Computed values

When OsGe2 (Fm-3m) is calculated with DFT-PBE, the volume is 18 A^3/atom.
We ran r²SCAN+U on Cs3Na2Ni2F12 (Cm) (remark: the magnetic order is undecided) and found that its highest magnetic moment on any atom is 0.92 μ_B, its saturation magnetisation μ_0M_s is 0.04 T and its energy by which FM order is favored over the best competing order is 0.0 meV per magnetic atom.
We ran r²SCAN with independent particles and G0W0's gap on rubidium zirconate (#36) (gap: G0W0, wavelength: 589, thickness: 500) and found that its polarization anisotropy of the absorption onset is 0.69 eV, its α at λ = 589 nm is 0.00 per μm, its high-frequency dielectric constant ε∞ in the independent-particle approximation is 2.96 and its Abbe number (νd) is 51.0.
We ran DFT-r2SCAN on RbBrCl2 (P6222) and found that its computed electronic band gap is 3.0 eV.
We ran r²SCAN+rVV10 on LiYSe2 (#186) and found that its magnetization M is 0.0 μB/atom.
When barium hexafluoroplumbate (#166) is calculated with r²SCAN+rVV10, the theoretical density is 6.13 g/cm3, the signed distance to the hull of all other phases (positive above) is 20 meV per atom and the energy of cohesion is 4.32 eV per atom.
When NaFeO2 (Pna21) is calculated with r²SCAN+U+rVV10, the volume is 13 A^3/atom. In the lab, it shows a volume of 13.60 Å³/atom (diffraction).
We ran r²SCAN+rVV10 on CoAlO2(OH)2 (#31) and found that its theoretical density is 4.01 g/cm3, its signed distance to the hull of all other phases (positive above) is 21 meV per atom and its energy of cohesion is 5.00 eV per atom.
When hexagonal LaBr3 (P63/m) is calculated with DFT-r2SCAN, the volume is 32 A^3/atom. In the lab, it shows a volume of 30.98 Å³/atom (diffraction).
We ran r²SCAN+rVV10 on Pb3CdO4Br2 (#119) and found that its theoretical density is 7.43 g/cm3, its signed distance to the hull of all other phases (positive above) is 138 meV per atom and its energy of cohesion is 3.56 eV per atom.
We ran DFT-PBEsol on Cs2Mo3AsS2 (Amm2) and found that its E_f is -0.7 eV per atom.
When RbK4Cl5 (P4/m) is calculated with r²SCAN+rVV10, the E_f is -2.3 eV per atom.
When La4Mg2PdSi3 (#71) is calculated with DFT-r2SCAN, the magnetization M is 0.0 μB/atom.
When rubidium tribromide (#140) (gap: HSE06, wavelength: 589, thickness: 500) is calculated with r²SCAN+rVV10, the computed Kane energy EP of the lowest direct interband transition is 2.34 eV.
We ran r²SCANh on KAlS2 (#122) and found that its volume is 25 A^3/atom.
When LiMn15O32 (#69) is calculated with r²SCAN+U, the volume is 9 A^3/atom.
We ran DFT (LDA) on Na3Zn2Bi3 (Cmcm) and found that its computed electronic band gap is 0.0 eV.
We ran r²SCAN+U+rVV10 on ScCrF5 (#51) and found that its highest magnetic moment on any atom is 3.08 μ_B, its saturation magnetisation μ_0M_s is 0.00 T and its energy by which FM order is favored over the best competing order is -37 meV per magnetic atom.
We ran r²SCAN+rVV10 on cesium iodate (#160) and found that its theoretical density is 5.19 g/cm3, its signed distance to the hull of all other phases (positive above) is -89 meV per atom and its energy of cohesion is 3.25 eV per atom. In the lab, CsIO3 (cubic, Pm-3m) shows a density of 4.85 g/cm³.
When Ce3Pd4Si4 (#71) is calculated with DFT-r2SCAN, the theoretical density is 7.31 g/cm3, the signed distance to the hull of all other phases (positive above) is -2 meV per atom, the energy of cohesion is 5.22 eV per atom and the DOS at EF is 0.92 per eV per atom.
When MgVO3 (Pnma) is calculated with DFT-r2SCAN, the E_f is -2.8 eV per atom.
When ordered Rb0.5Na1.5O (#11) is calculated with DFT-HSE06, the computed Eg (direct) is 3.35 eV.
When Na2AuSb (Cmcm) is calculated with r²SCAN+rVV10, the E_f is -0.5 eV per atom.
When Ti2Ni2Sn (#136) is calculated with DFT-r2SCAN, the magnetization M is 0.0 μB/atom.